Computed values

Task: estimate the LDA result for NiAs-type MgTe (P6_3/mmc).
Answer: volume per atom 25.9 Å^3/atom
In the lab, MgTe (P63mc) shows a volume of 33.00 Å³/atom (diffraction).

Q: What does PBE give for the (11-20) surface of InGa4Sb5 (R3m) (4.5 Å film)?
A: The average nearest-neighbor distance ⟨d_NN⟩ is 2.668 Å, the vertical distance between the film's topmost and bottommost nuclei is 3.164 Å and the minimum nearest-neighbour distance is 2.645 Å.

Task: estimate the LDA result for a sheet of rhombohedral As1 Cl1 Lu1 Tl1 (R3m) (layer count 4) (remark: doubtful: the gap is so narrow that the bands may be crossed or inverted).
Answer: computed bandgap 0.04 eV

Task: estimate the PBE result for orthorhombic N5 Ti2 V2 Zr1 (Immm).
Answer: volume per atom 9.8 Å^3/atom

Task: estimate the PBE result for tetragonal Nb1 Ru2 Ti1 (P4/mmm).
Answer: D(E) averaged from about 0.2 eV below to about 0.2 eV above E_F 0.798 states/eV per atom and ⟨v_F⟩ 3.381 10⁵ m/s

Q: What does MACE-MPA-0 (machine-learned potential) give for a neutral O vacancy (V_{O}) (site 4 of 4) in monoclinic Hf1 O4 Ti1 (P2_1) (pure-element reservoirs, 24-atom supercell)?
A: The ΔE_f is 4.72 eV.

Task: estimate the PBEsol result for a neutral Ti vacancy (V_{Ti}) (site 2 of 3) in monoclinic O8 Ti3 Zr1 (Pm) (pure-element reservoirs, 24-atom supercell).
Answer: ΔE_f 13.85 eV

Q: What does PBE+D3(BJ) give for HfSeTe (P3m1)?
A: The volume per atom is 26.5 Å^3/atom.

Q: What does r2SCAN give for the rutile ZnF2(1 1 0) surface (P4_2/mnm) (film 10.2 angstroms in thickness)?
A: The electron affinity (EA) is 4.63 eV.

Task: estimate the PBE result for tetragonal C1 Hf2 N2 Ti1 (I4mm).
Answer: D(E) averaged from about 0.4 eV below to about 0.4 eV above E_F 0.308 states/eV per atom

Task: estimate the HSE06 result for N-site Cl (Cl_{N}) in rhombohedral Al6 C3 N2 (R-3m) (sublattice concentration 1/6).
Answer: computed gap between the highest occupied and lowest unoccupied levels 0.000 eV

Task: estimate the r2SCAN result for the monoclinic Ca1 Co4 Si4 Zr1(0 1 0) surface (C2/m) (film 5.7 angstroms in thickness).
Answer: D(E) averaged from about 0.2 eV below to about 0.2 eV above E_F 0.683 states/eV per atom

Task: estimate the MACE-MPA-0 (machine-learned potential) result for the monoclinic MgWO4(0 1 0) surface (film 11.5 angstroms in thickness).
Answer: surface energy σ 0.62 J m⁻²

Task: estimate the MACE-MPA-0 (machine-learned potential) result for monoclinic Al1 As2 Ga3 P1 Sb1 (Cm).
Answer: volume per atom 24.2 Å^3/atom

Q: What does MACE-MPA-0 (machine-learned potential) give for monoclinic Al1 In1 O6 Sc2 (Cm)?
A: The volume per atom is 12.7 Å^3/atom.

Q: What does PBE give for rhombohedral Li1 Na1 Nb1 O6 Ta1 (R3)?
A: The Debye temperature from elastic constants is 357.3 K.

Task: estimate the BLYP result for tetragonal Cr2 Hg1 S4 (I4_1/amd).
Answer: maximum site-projected spin moment 2.813 μB
In the lab, Cr2 Hg1 S4 (Fd-3m) shows an ordered moment of 2.71 μB (for Cr, 4.2 K).

Q: What does optB88-vdW give for Nb-site Ta (Ta_{Nb}) in cubic Al1 In1 Nb6 (Pm-3) (16.7% Ta-doped)?
A: The D(E) averaged from about 0.4 eV below to about 0.4 eV above E_F is 1.270 states/eV per atom.

Q: What does PBEsol give for the (11-20) surface of HfMoCN (P3m1) (9.0 Å film)?
A: The D(E) averaged from about 0.2 eV below to about 0.2 eV above E_F is 0.590 states/eV per atom.

Task: estimate the rev-vdW-DF2 result for the orthorhombic Pd1 Pt1 Si2(1 0 0) surface (Pmn2_1) (film 8.8 angstroms in thickness).
Answer: WF 5.04 eV

Q: What does TPSS give for rhombohedral In1 O3 Sc1 (R32)?
A: The ΔH_f is -2.59 eV per atom.

Q: What does SevenNet-0 (machine-learned potential) give for tetragonal Be1 Fe1 Ni2 (P4/mmm)?
A: The volume per atom is 10.2 Å^3/atom.

Q: What does HSE06@PBE give for the monoclinic Ge1 N2 O1 Si1(1 0 0) surface (P2_1) (film 14.5 angstroms in thickness)?
A: The computed lowest direct bandgap is 4.370 eV.

Q: What does LDA give for the (110) surface of ZnTe (F-43m) (10.6 Å film)?
A: The electron affinity (EA) is 3.61 eV.
When ZnTe (cubic, F-43m) is measured, the electron affinity is 3.53 eV (298 K).